{"compound": "Ba2ZrTiO6", "space_group": "Amm2", "method": "rigid-ion Morse (force field)", "remark": "doubtful", "volume [Å³ per atom]": 13.9}
{"compound": "GaAl2B3P6", "space_group": "P3m1", "method": "PBEsol", "elastic Debye temperature [K]": 643.6}
{"compound": "CsYCdSe3", "space_group": "Cmcm", "method": "PBE", "longest distance from Cd to its first shell of neighbours [Å]": 2.701}
{"compound": "tungsten(IV) sulfide (WS2)", "system": "sheet, +4.5% uniaxial strain along the shortest lattice vector, other dimensions fixed", "method": "PBE", "theoretical band gap [eV]": 1.31}
{"compound": "cubic Laves phase LaIr2", "system": "+2.4% strain along [110], no Poisson relaxation", "method": "LDA", "theoretical band gap [eV]": 0.00, "experiment": "unstrained LaIr2 (Fd-3m): band gap 0 eV (a metal, no gap)"}
{"compound": "Ga2AlPAs2", "space_group": "I-4m2", "system": "-0.75% uniaxial strain along [100]", "method": "PBEsol", "theoretical smallest direct gap [eV]": 1.253}
{"compound": "GaAl2Sb3", "space_group": "Imm2", "system": "+2.25% [010] uniaxial strain", "method": "PBEsol", "volume [Å³ per atom]": 29.4}
{"compound": "spinel zinc indate", "space_group": "Fd-3m", "method": "PET-OMat-S (machine-learned potential)", "remark": "without LO-TO splitting", "highest zone-center phonon frequency [cm⁻¹]": 554}
{"compound": "Ga6AlP4As3", "space_group": "R3m", "method": "PBEsol", "density [g/cm³]": 4.438, "mean distance to the nearest neighbour [Å]": 2.380, "lattice constant a [Å]": 3.915, "lattice constant c [Å]": 67.14, "mean distance from the Ga site to its 4 nearest neighbours [Å]": 2.401}
{"compound": "BaSrMg4As4", "space_group": "P-3m1", "method": "GLLB-SC", "mean electron effective mass [electron masses]": 0.50}
{"compound": "ZnHfO3", "space_group": "R3c", "method": "PET-MAD-S 1.6 (machine-learned potential)", "bulk modulus [GPa]": 179}
{"compound": "Ge4SSe3", "space_group": "Pm", "system": "pressurized to 6 GPa", "method": "GW (G₀W₀@PBE)", "theoretical smallest direct gap [eV]": 0.902}
{"compound": "MgLa6Al", "space_group": "P4/mmm", "system": "+3% uniaxial strain along [001]", "method": "PW91", "density of states within about 0.2 eV of the Fermi level [states/eV per atom]": 1.324}
{"compound": "LuScInN3", "space_group": "Imm2", "method": "PBEsol", "transverse speed of sound in a polycrystal [km/s]": 3.749, "elastic Debye temperature [K]": 535.8}
{"compound": "W3MoO12", "space_group": "I4mm", "system": "pressurized to 6 GPa", "method": "PBEsol", "lattice constant a [Å]": 7.467, "lattice constant c [Å]": 7.744, "density [g/cm³]": 6.457, "mean distance to the nearest neighbour [Å]": 1.819, "shortest distance from Mo to its first shell of neighbours [Å]": 1.735, "longest distance from Mo to its first shell of neighbours [Å]": 1.878}
{"compound": "fluorite-type scandium(II) hydride", "method": "PBEsol", "volume [Å³ per atom]": 8.8, "experiment": "volume 9.12 Å³/atom (diffraction)"}